DFT results

| Formula | experiment | Theory | Atomic volume [Å³/atom] |
|---|---|---|---|
| B1 beryllium oxide | BeO (P63mc): volume = 6.90 Å³/atom (diffraction) | DFT (LDA) | 5.8 |